DFT results

We ran GFN1-xTB (tight binding) on silicon (Si) and found that its shear modulus (Hill average) is 47.10 GPa, its Young's modulus (Hill average) is 119.0 GPa, its elastic constant C11 is 129.4 GPa, its elastic constant C12 is 61.32 GPa, its elastic constant C44 is 58.52 GPa and its Poisson's ratio (Hill average) is 0.264. As measured, it has a shear modulus of 66.2 GPa, a Young's modulus of 179 GPa (diamond cubic, 298 K), a C11 of 166 GPa (diamond, ultrasonic wave propagation), a C12 of 63.9 GPa (diamond cubic, single crystal, 300 K, picosecond acoustics phonon imaging), a C44 of 80 GPa (single crystal, 300 K) and a Poisson's ratio of 0.23 (substrate).
We ran PET-OMat-S (machine-learned potential) on FeCoB2 (space group Pmn21) and found that its shear modulus (Hill average) is 139.4 GPa and its Young's modulus (Hill average) is 357.9 GPa.
We ran PET-OMAD-S (machine-learned potential) on Ga7N4P3 (space group R3m) and found that its shear modulus (Hill average) is 56.71 GPa, its Young's modulus (Hill average) is 146.3 GPa, its elastic constant C11 is 188.4 GPa, its elastic constant C12 is 74.25 GPa, its elastic constant C13 is 67.17 GPa and its elastic constant C33 is 257.8 GPa.
When Al2NbTi3C2 (space group P-3m1) (P-3m1 atomic arrangement with 17% mixed pairs) is calculated with SevenNet-l3i5 (machine-learned potential), the shear modulus (Hill average) is 70.64 GPa, the Young's modulus (Hill average) is 182.3 GPa, the highest zone-centre vibration of the computed cell is 548.5 cm⁻¹ and the energy relative to the P3m1 order is -0.260 meV/atom.